Hf5Ru3 (#123) was studied in PET-OMAD-S (machine-learned potential), where its incompressibility equals 152 GPa.

PbZrO3 (#38) (-1.5% uniaxial strain parallel to [001]) was studied in r2SCAN+SOC, where its theoretical bandgap equals 2.84 eV.

Within PBE0, Ag5FCl4 (I4/mmm) (+2.4% biaxial strain in the (001) plane) is found to have a theoretical bandgap of 2.63 eV.

Tl2BaPtO4 (I-4m2) was studied in OFR2 (remark: doubtful: a missing or small moment may come from starting with too little spin, or none), where its ΔH_f equals -1.12 eV/atom.

VSi2C3 (#36) (Cmc21 chemical order, 56% hetero-pairs) was studied in MN15-L, where its DOS within ~0.4 eV of E_F equals 0.307 states/eV per atom, its spin polarisation in the vicinity of the Fermi level equals 99.99 % and its largest on-site spin moment equals 1.084 Bohr magnetons.

Fe3AlInSi3 (P-1) (+1% biaxial strain in the (001) plane) was studied in GGA-PBEsol (remark: doubtful: the gap is so narrow that the bands may be crossed or inverted), where its theoretical min. direct gap equals 0.123 eV.

CoSnNi6 (#123) was studied in GGA-PBEsol, where its V/N equals 11.4 Å^3/atom.

Within r²SCAN, B2 LaP is found to have a V/N of 24.3 Å^3/atom. Measurements on LaP (Fm-3m) find a volume of 27.34 Å³/atom (diffraction).

FeSb2O6 (#162) (P-31m chemical order, 67% hetero-pairs) was studied in r²SCAN, where its DOS within ~0.4 eV of E_F equals 0.310 states/eV per atom, its spin polarisation in the vicinity of the Fermi level equals -95.14 % and its largest on-site spin moment equals 3.745 Bohr magnetons.

Within GGA-PBEsol, MnPd3Ag4 (Immm) (spins alternating (001) planes) is found to have a DOS within ~0.4 eV of E_F of 0.337 states/eV per atom, a largest on-site spin moment of 3.935 Bohr magnetons and an E − E_FM (FM-initialized reference) of -24.32 meV per Mn atom.

Within PET-OMat-S (machine-learned potential), BAl3SbAs3 (#156) is found to have a ΔH_f of -0.05 eV/atom.

Within PBEsol+D3(BJ), LiSb3O4Br2 (#38) (remark: doubtful: it includes the strain energy of another functional's geometry) is found to have a ΔH_f of -1.50 eV/atom.

Y4AsSb2Se (#74) (Imma chemical order, 62% hetero-pairs) was studied in PET-OMat-S (machine-learned potential), where its Voigt–Reuss–Hill shear modulus equals 39.23 GPa, its Young's modulus E in the Hill approximation equals 98.01 GPa, its highest Gamma-point phonon wavenumber of the calculated cell equals 194.1 1/cm, its energy relative to the ordered P2/m structure equals 19.78 meV atom⁻¹, its Poisson's ratio (Voigt–Reuss–Hill average) equals 0.249 and its speed of sound (longitudinal, polycrystalline) equals 4.519 km/s.

SrLaScO4 (#107) was studied in TPSS, where its ΔH_f equals -3.33 eV/atom.

Mg2Al2Se5 (P-3m1) was studied in DD-RSH-CAM, where its theoretical bandgap equals 2.57 eV.

Within TM, AuGa3As2Se2 (#115) is found to have a V/N of 23.4 Å^3/atom.